Computed values

Within HSE06@PBE, HfSi5N8 (space group Pm) (on the lattice of GeSi5N8) is found to have a computed band gap of 4.6 eV.

Within r2SCAN, AlPO4 (space group #82) (+2% equibiaxial strain in (001)) is found to have a lowest optical phonon at the zone centre (negative if imaginary) of 113.0 cm⁻¹, a mean electronic relative permittivity of 2.061, a long-wavelength refractive index (mean over directions) of 1.436 and a birefringence (extraordinary less ordinary index) of -0.002. Experimentally, unstrained AlPO4 (P3221) has an electronic permittivity of 2.35 (along c, optical value quoted from Weber's handbook). Experimentally, unstrained AlPO4 (cristobalite type) has a refractive index of 1.465 (at 589 nm).